First-principles data

At the r²SCAN level, Li2ZnSiSe2S2 (C2) shows an electron effective mass of 0.50 m0.
At the GGA-PBEsol level, AgAl (P2_13) shows a density of states N(E) averaged over approximately EF ± 0.2 eV of 0.214 states/eV per atom.
At the MS2 level, TaO2 (tantalum dioxide) (P4_2/mnm) (fixed VO2 cell) shows a density of states N(E) averaged over approximately EF ± 0.2 eV of 0.415 states/eV per atom.
At the r²SCAN level, Na2Cu2ZrTe4 (C2/m) shows a ΔEf of -0.78 eV per atom.
At the MS2 level, RbLi2SbBr6 (R-3) ((0001) biaxial strain, ε = -0.8%) shows a ΔE vs. the undeformed cell of 0.527 meV atom⁻¹ and a mean in-plane stress σ∥ (positive = tensile) of -0.285 GPa.
At the HSE level, Mn2FeSi3 (Cmmm) shows a density of states N(E) averaged over approximately EF ± 0.4 eV of 0.252 states/eV per atom, a spin polarization near the Fermi level of 6.54 % and a highest spin magnetic moment among all atomic sites of 2.766 μ_B.
According to GGA-PBEsol, Au2Ag2SnSb (I4mm) (on the lattice of Au2Cu2SnSb) (remark: without LO-TO splitting) has a highest optical phonon frequency at Γ of 215 cm⁻¹.
At the GGA-PBEsol level, SrAgCuZn (R3m) shows an elastic constant C13 of 24.77 GPa, an elastic constant C33 of 68.90 GPa, an elastic constant C44 of 15.27 GPa, a Drude plasma energy ħω_p averaged over directions of 6.050 eV, an intraband plasma energy for polarisation parallel to the basal plane of 6.910 eV and a ρ × λ (directional average) of 11.74 10⁻¹⁶ Ω m².
According to HSEsol+SOC, tetragonal LiYO2 has a cell volume per atom of 12.4 A^3/atom. As measured, LiYO2 (P21/c) has a volume of 12.87 Å³/atom (diffraction).
According to r²SCAN, RbHgBiCl6 (P312) has a highest Γ-point phonon frequency of the simulation cell of 246.6 cm⁻¹.
At the r²SCAN level, Ti3Mn2Pd (P4/mmm) (remark: without LO-TO splitting) shows a highest optical phonon frequency at Γ of 370 cm⁻¹.
According to WC, Cs2Cd2F4BrCl (I4mm) has a ΔEf of -2.19 eV per atom.